First-principles data

Sc2InN3 (No. 139) was studied in LDA, where its volume per atom equals 11.4 Å^3/atom.

Within HSEsol, Mg2InHf3Ir6 (No. 71) is found to have an electronic density of states near the Fermi level (within about 0.4 eV) of 0.195 states/eV per atom.

TaNb3BiN3 (No. 8) was studied in r2SCAN, where its ΔHf equals -0.59 eV per atom.

Ga3AlBP5 (No. 160) was studied in GFN1-xTB (tight binding), where its elastic constant C44 equals 37.48 GPa, its Voigt-Reuss-Hill Poisson ratio ν_VRH equals 0.292, its HV (empirical estimate) equals 5.837 GPa, its isotropic aggregate VP equals 6.317 km s⁻¹, its polycrystalline transverse sound velocity equals 3.422 km s⁻¹ and its θD from elastic constants equals 417.4 K.

Within PET-OMat-S (machine-learned potential), LaZn3Al (I4mm) is found to have a volume per atom of 20.1 Å^3/atom.

Within LDA, Pb3Cl3I2Br (R3) is found to have a highest zone-center phonon frequency of the computed cell of 162.5 cm-1, a mixing energy relative to PbClI and PbClBr in the P3m1 structure of 2.284 meV per atom, a hole conductivity effective mass (directional harmonic mean) of 0.726 m_e, an arithmetic mean of the Voigt and Reuss shear moduli of 8.38 GPa, a Young's modulus (Voigt–Reuss–Hill average) of 22.27 GPa and a Voigt-Reuss-Hill Poisson ratio ν_VRH of 0.329.

Within WC, 8H-carborundum (4 GPa) is found to have a calculated bandgap of 1.72 eV. When SiC (8H, P63mc) at ambient pressure is measured, the band gap is 2.86 eV (indirect, exciton gap).

Within OFR2, CaAuAl (P4/nmm) is found to have an electronic density of states near the Fermi level (within about 0.2 eV) of 0.498 states/eV per atom.

Within HSE06, Sc4Ga3Si5 (No. 8) is found to have an electronic density of states near the Fermi level (within about 0.4 eV) of 0.367 states/eV per atom.

HfGa5 (No. 65) was studied in r2SCAN, where its lowest zone-centre optic mode frequency (negative when imaginary) equals 42.75 cm-1.

Within PBEsol, MoAu3 (No. 166) (remark: without LO-TO splitting) is found to have a top zone-centre optical mode of 202 cm-1.

Within PET-OMat-S+D3(BJ) (machine-learned potential), SrThBr6 (No. 148) (biaxially strained by -2% in the (0001) plane) is found to have a volume per atom of 35.6 Å^3/atom.

K2SrSiO4 (No. 121) was studied in PBEsol+D3, where its ΔHf equals -2.51 eV per atom.

BaCuSi2 (No. 166) was studied in M06-SX, where its calculated bandgap equals 0.00 eV.

ScHfRh2 (No. 225) was studied in rev-vdW-DF2, where its electronic density of states near the Fermi level (within about 0.2 eV) equals 0.770 states/eV per atom and its average electron speed at the Fermi level equals 4.651 10⁵ m/s.

Within PBEsol, HgAg2I4 (No. 121) is found to have a volume per atom of 36.1 Å^3/atom. In the lab, HgAg2I4 (I-4) shows a volume of 36.01 Å³/atom (diffraction).

Within PBEsol, Zn2STe (R3m) (+3% biaxial strain in the (10-10) plane) is found to have a strain-induced change in total energy of 12.58 meV per atom and a direction-averaged in-plane stress σip (positive for tension) of 3.084 GPa.

Within r2SCAN, RhGeO4 (No. 65) (+2% axial strain in the [010] direction) is found to have an electronic density of states near the Fermi level (within about 0.2 eV) of 0.504 states/eV per atom, a strain-induced change in total energy of 6.520 meV per atom and a uniaxial stress (tension positive) of 10.05 GPa.

Within GW (G₀W₀@r²SCAN), Si2CN4 (Aea2) (+0.75% shear strain between [001] and [100]) is found to have a calculated bandgap of 6.86 eV.

Within EAM (force field), L21 TiCu2Al (biaxially strained by +1% in the (110) plane) is found to have a strain-induced change in total energy of 1.121 meV per atom and a direction-averaged in-plane stress σip (positive for tension) of 1.184 GPa.

Within PBEsol, Ag4SSe (No. 99) is found to have an arithmetic mean of the Voigt and Reuss shear moduli of 9.77 GPa, a Young's modulus (Voigt–Reuss–Hill average) of 26.23 GPa, an elastic constant C11 of 75.91 GPa, an elastic constant C12 of 21.14 GPa and an elastic constant C13 of 14.84 GPa.

In4GaP4Sb (No. 44) (4.5 GPa) was studied in GW (G₀W₀@r²SCAN), where its calculated direct band gap equals 1.157 eV.

rock-salt HfN (Fm-3m) (+1.2% uniaxial strain along [111]) was studied in r2SCAN, where its lattice parameter a equals 4.533 Å, its ρ_calc equals 13.73 g/cm^3, its mean nearest-neighbor separation equals 2.266 Å, its minimum first-shell distance around Hf equals 2.266 Å, its d_max from Hf to its first coordination shell equals 2.266 Å and its average strain perpendicular to the loading direction equals -0.351 %. In experiments on unstrained HfN (cubic, Fm-3m), a = 4.526 Å and the density is 13.94 g/cm³ (theoretical density).

NaBeBi (No. 194) was studied in LDA, where its volume per atom equals 23.1 Å^3/atom.